Computed values

Formula & Symmetry & Case & Functional & Remark & Result & expt. \\
\hline
ZnFeCr3AlSe8 & R3m & - & MACE-MPA-0 (machine-learned potential) & not the ground state; without LO-TO splitting & highest Γ-point phonon frequency 295 cm-1 & - \\
Au$_2$Yb & Fd$\bar{3}$m, no. 227 & - & r2SCAN & doubtful: two programs disagree under PBEsol & electronic density of states near the Fermi level (within about 0.2 eV) 0.543 states/eV per atom & - \\
Hg$_2$Ca$_3$As$_4$ & C2/m, no. 12 & on the lattice of Ca3Zn2As4 & r2SCAN & - & calculated band gap 0.00 eV & - \\
Ag$_3$CdTi$_4$Zr$_4$ & I4mm, no. 107 & - & PBEsol & - & formation energy -0.07 eV per atom & - \\
InCu$_2$ & C2/m, no. 12 & - & MACE-MPA-0 (machine-learned potential) & doubtful: it relaxed to a cell whose proportions differ from the given one's by over 8% & atomic volume 15.7 Å3/atom & - \\
CaCoGe & P4/nmm & at 3 GPa & PBEsol & - & electronic density of states near the Fermi level (within about 0.2 eV) 0.707 states/eV per atom & - \\
Ni$_2$LuMgP$_2$ & P$\bar{3}$m1, no. 164 & - & r2SCAN & - & calculated band gap 0.00 eV & - \\
C10H2CuF12O4 & P-1 & at 4 GPa & optB86b-vdW & - & total magnetic moment per atom 0.03 Bohr magnetons per atom & - \\
GeSi$_{12}$C & R3m, no. 160 & - & MACE-MPA-0 (machine-learned potential) & - & formation energy 0.14 eV per atom & - \\
ZrAg$_2$MgSe$_4$ & I$\bar{4}$, no. 82 & on the lattice of MgAg2TiSe4 & AM05 & - & electron effective mass 1.23 m₀ & - \\
InSiGe$_2$C$_3$N & Pm, no. 6 & - & r2SCAN+D3(BJ)-ATM & - & calculated lowest direct bandgap 2.908 eV & - \\
rock-salt YSe & Fm-3m & - & HSE06 & - & atomic volume 23.5 Å3/atom & volume 23.76 Å³/atom (diffraction) \\
Ni$_4$RhTa & F$\bar{4}$3m, no. 216 & +1% biaxial strain in the (111) plane & optB88-vdW & - & electronic density of states near the Fermi level (within about 0.2 eV) 1.121 states/eV per atom & - \\
NiPt$_3$Fe$_4$ & Pmmm, no. 47 & - & SCAN & - & formation energy -0.41 eV per atom & - \\
SnHfS$_2$Se$_2$ & P$\bar{3}$m1, no. 164 & - & rev-vdW-DF2 & - & hole effective mass m$_h$* harmonically averaged over directions 0.327 m₀ & - \\
AlAu$_3$Mn$_2$ & P4mm, no. 99 & - & optB88-vdW & - & electronic density of states near the Fermi level (within about 0.2 eV) 0.606 states/eV per atom; electron spin polarization in an energy window around E$_F$ -51.25 %; largest single-site spin moment (m$_{max}$) 3.898 μB & - \\
BaB$_2$GeO$_6$ & R$\bar{3}$, no. 148 & - & SevenNet-l3i5 (machine-learned potential) & - & modulus of rigidity (Hill average) 48.77 GPa; E$_{VRH}$ 127.6 GPa; C$_{11}$ 265.1 GPa; C$_{12}$ 80.63 GPa; C$_{13}$ 74.28 GPa; C$_{33}$ 108.7 GPa & - \\
SiC & P3m1 & - & revTPSS & - & atomic volume 10.3 Å3/atom & SiC (R3m): volume 10.33 Å³/atom (diffraction) \\
AlMn$_4$C$_2$As & P$\bar{6}$m2, no. 187 & spins ferromagnetic & r2SCAN & - & electronic density of states near the Fermi level (within about 0.2 eV) 0.425 states/eV per atom; electron spin polarization in an energy window around E$_F$ -23.28 %; largest single-site spin moment (m$_{max}$) 2.380 μB & - \\
inverse Heusler GaFeTi$_2$ & - & +2.4% uniaxial strain along [111], other dimensions held & r2SCAN & - & electronic density of states near the Fermi level (within about 0.2 eV) 1.643 states/eV per atom; Fermi velocity averaged over the Fermi surface 1.454 10⁵ m/s; E$_{strained}$ − E$_{unstrained}$ 3.965 meV atom⁻¹; uniaxial stress (tension positive) 4.369 GPa & - \\
tetragonal strontium titanium oxide & - & -0.75% biaxial strain in the (110) plane & HSE06 & - & atomic volume 11.7 Å3/atom & unstrained SrTiO3 (I4/mcm): volume 11.84 Å³/atom (diffraction) \\
bismuth diselenide & C2/m, no. 12 & - & rev-vdW-DF2 & - & atomic volume 27.7 Å3/atom & - \\
Zr5Ru4In & P4/mmm & - & HSEsol+SOC & - & atomic volume 17.7 Å3/atom & - \\
SnHf$_4$C$_2$As & P$\bar{6}$m2, no. 187 & - & r2SCAN & - & atomic volume 16.5 Å3/atom & - \\
Pd$_3$TeSe$_5$ & R3, no. 146 & - & r2SCAN & - & electronic density of states near the Fermi level (within about 0.2 eV) 0.383 states/eV per atom & - \\
Cd5S2SeTe2 & I4mm & - & WC & doubtful: it includes the strain energy of another functional's geometry & formation energy -0.35 eV per atom & - \\
NiCo$_3$ & R$\bar{3}$m, no. 166 & +1.5% biaxial strain in the (0001) plane & PBEsol+DMFT & - & maximum dynamically screened moment of a d shell in the paramagnetic state 0.797 μB; largest unscreened (instantaneous) d-shell local moment 1.627 μB; quasiparticle mass enhancement 2.183 & - \\
AuNi$_3$ & I4/mmm, no. 139 & - & r2SCAN & - & calculated band gap 0.00 eV & - \\
Na$_2$AuAsS$_4$ & Pmn2$_1$, no. 31 & - & HSE03 & - & calculated band gap 1.75 eV & - \\
CuPdCa$_2$P$_2$ & P$\bar{6}$m2, no. 187 & +1% biaxial strain in the (0001) plane & r2SCAN & - & unit-cell parameter a 4.075 Å; unit-cell edge length c 8.134 Å; mass per unit volume 4.430 g/cm3; average nearest-neighbor distance ⟨d$_{NN}$⟩ 2.602 Å; distance from phosphorus to the closest atom in its first coordination shell 2.353 Å; maximum distance from P to its first-shell neighbors 2.353 Å & - \\
AgCu2In4 & R-3m & - & PBEsol & without LO-TO splitting & highest Γ-point phonon frequency 196 cm-1 & - \\
La2YBiO4Te2 & Amm2 & -2% uniaxial strain along [010] & r2SCAN & - & maximum distance from O to its first-shell neighbors 2.381 Å; strain averaged over the two transverse directions 0.567 % & - \\